Calculated properties

Compound & Space group & System & Method & Remark & Computed VBM–CBM gap [eV] & observed \\
\hline
Ga7 Hg1 & Fm-3m, no. 225 & - & HSE06 & - & 0.00 & - \\
As1 B3 P1 Sb1 & Cm, no. 8 & - & HSE06 & - & 1.30 & - \\
Cr1 Rh4 & I4/m, no. 87 & +1% uniaxial strain along [100], other dimensions held & rev-vdW-DF2 & - & 0.00 & - \\
Cl6 Rb1 V1 & F-43m, no. 216 & on the lattice of KVCl6 & HSE12 & - & 2.39 & - \\
Ag2 K1 Sb1 Se4 & I-42m, no. 121 & -1% biaxial strain in the (100) plane & HSE06 & - & 1.06 & - \\
C1 Ge1 Si8 & R3m, no. 160 & - & PBEsol & - & 0.00 & - \\
Ca1 Cu2 S4 Si1 & I-42m, no. 121 & - & TASK & - & 2.69 & - \\
CaSnF6 & P312 & at 16 GPa & v2-sregTM & - & 6.17 & - \\
ScGaAlN3 & Imm2 & at 7.5 GPa & evGW@r2SCAN & - & 3.52 & - \\
β-Ga$_2$O$_3$ & - & -4.5% biaxial strain in the (001) plane & HSEsol & - & 4.31 & unstrained Ga2O3 (beta, monoclinic, C2/m): band gap = 4.6 eV (powder, 300 K, diffuse reflectance) \\
Hg4SeTe3 & Pm & on the lattice of Cd4SeTe3 & TASK & - & 0.00 & - \\
Al1 Ba1 Mg1 & I4/mmm, no. 139 & +1% uniaxial strain along [110] & HSE06 & - & 0.00 & - \\
As1 Pd1 Sb1 & Pmn2$_1$, no. 31 & +1.6% biaxial strain in the (001) plane & optB88-vdW & - & 0.00 & - \\
ordered ZnS$_{0.75}$Se$_{0.25}$ & R3m, no. 160 & - & HSE06 & - & 2.73 & - \\
Li2SiS3 & Cc & - & r²SCAN & - & 3.70 & - \\
skippenite (Bi$_2$Se$_2$Te) & - & +0.75% biaxial strain in the (0001) plane & r2SCAN+D3(BJ) & - & 0.95 & unstrained Bi2Se2Te (alloy, R-3m): band gap = 0.25 eV (ARPES at 10-80 K) \\
Na4 P2 Ra1 & R-3m, no. 166 & -3% uniaxial strain along [1-100] & LDA & - & 0.53 & - \\
Co3 Fe2 Ge1 & P-3m1, no. 164 & - & vdW-DF-cx & - & 0.00 & - \\
C1 N2 Ta3 & Ima2, no. 46 & - & BEEF-vdW & - & 0.00 & - \\
rock-salt CdS & Fm-3m, no. 225 & +0.5% uniaxial strain along [111] & HSE06 & - & 0.95 & unstrained CdS (P63mc): band gap = 2.5 eV \\
In2GeS & I-42d & - & HISS & - & 1.02 & - \\
B2 Cd1 O4 & Cccm, no. 66 & - & r2SCAN+D3(BJ) & - & 3.84 & - \\
Ca1 Cu2 Sn2 & C2/m, no. 12 & -1% uniaxial strain along [001] & r²SCAN & - & 0.00 & - \\
Cs4 F5 Tl1 & I4, no. 79 & - & DD-PBE0 & - & 7.72 & - \\
ordered Mg$_{0.25}$Cd$_{0.75}$S$_{0.5}$Se$_{0.5}$ & R3m, no. 160 & on the lattice of MgPb3S2Se2 & HSEsol & - & 1.29 & - \\
Rb2CaCl2I2 & I4/mmm & - & r²SCAN & - & 4.83 & - \\
ordered Na$_{0.75}$Li$_{1.25}$S & Pm, no. 6 & - & HSE06 & - & 3.87 & - \\
BaMgB2O5 & C2 & +1% biaxial strain in the (100) plane & HSE12s & - & 6.40 & - \\
Ba1 Mg2 O8 Sb2 & R-3, no. 148 & on the lattice of BaMg2As2O8 & evGW@r2SCAN & - & 5.47 & - \\
Sc2AlN3 & C2/m & +2.25% shear strain between [010] and [100] & HSE06 & - & 1.38 & - \\
Ga1 N1 Sr2 Ti1 & P4/mmm, no. 123 & - & r²SCAN & - & 0.00 & - \\
Cl3 Co1 Tl1 & P6$_3$/mmc, no. 194 & -1.6% biaxial strain in the (10-10) plane & r²SCAN & doubtful: the cells may be in different spin or electronic states, so their differences needn't come from the stated change & 0.55 & - \\